Computed values

Crystal & Space group & Method & Calculated band gap [eV] & experiment \\
\hline
monoclinic CaZn(TeO3)2 & C2/c & DFT-HSE06 & 4.45 & - \\
monoclinic Pb5S2I6 & C2/m & DFT-HSE06 & 2.45 & band gap 1.73 eV (diffuse reflectance) \\